Hf3Pt2PdZnIn2, (010) film, ~13 Å thick ({10-10} of the parent hexagonal lattice), outermost In replaced by Al | GGA-PBEsol | vacuum work function 4.18 eV
Ta5GaB2 [No. 69], V_Ga[0], 32-atom supercell, referenced to the pure elements | r²SCAN | defect formation enthalpy ΔH_f 4.26 eV
Li3Au8 [No. 12] | vdW-DF-cx (remark: doubtful: it includes the strain energy of another functional's geometry) | formation energy -0.30 eV/atom
Al5AsP3Sb [No. 8] | r²SCAN | orientationally averaged effective hole mass (harmonic average) 0.348 m₀ | Voigt–Reuss–Hill shear modulus 46.03 GPa | Hill Young's modulus E_H 115.7 GPa | formation energy referenced to the Imm2 phases of Al5As4Sb and Al5P4Sb 2.367 meV/atom | Poisson's ratio (Voigt–Reuss–Hill average) 0.256 | empirically estimated Vickers hardness 6.950 GPa
NbSnS2Se2 [No. 164], Al_Sn, 1/4 substitution | SCAN+rVV10 | mean density of states in a window of roughly ±0.4 eV centred on E_F 0.322 states/eV per atom
FeSO4 [Pmn21], (100) surface, 11.9 Å film | HISS (remark: not the ground state) | magnetic moment per atom 0.67 μ_B/atom
PtCuAl [P-3m1], (11-20) surface, 4.2 Å film | r2SCAN+SOC (remark: doubtful) | mean density of states in a window of roughly ±0.2 eV centred on E_F 0.418 states/eV per atom
BiGaTeO6 [P312], (11-20) surface, 7.8 Å film | HSEsol+SOC | theoretical minimum direct energy gap 3.358 eV; vs measured: bulk BiGaTeO6 (P312): band gap 3.49 eV (298 K, UV-vis diffuse reflectance)
Nb3V4Sn2(11-20) slab [No. 164], 4.5 Å thick | HSE06 | theoretical band gap 0.00 eV
Zn3Al(110) slab [No. 123], 5.9 Å thick | mBEEF | vacuum work function 4.58 eV
SrLaRh2N2 [P-4m2], neutral N vacancy, 24-atom cell | HSE06 | mean density of states in a window of roughly ±0.4 eV centred on E_F 0.385 states/eV per atom
Sc5Ru4In(110) slab [No. 123], 9.1 Å thick | mBEEF | mean density of states in a window of roughly ±0.2 eV centred on E_F 0.723 states/eV per atom
YScO4(010) slab [No. 8], 7.1 Å thick | r²SCAN | γ_surf 1.37 J/m2
BaMnF4 [Cmc21], (010) surface, 7.5 Å film | PBEsol+DMFT (remark: not the ground state) | largest screened d-shell local moment in the paramagnetic phase 4.915 Bohr magnetons | maximum instantaneous local moment of a d shell 4.924 Bohr magnetons
CaMg2PAs [P3m1], neutral Ca vacancy, 45-atom cell, from the pure elements | GGA-PBEsol | defect formation enthalpy ΔH_f 5.14 eV
MoCo3Al2 [P4/mmm], (101) surface, 5.2 Å film | GGA-PBEsol | vacuum work function 4.19 eV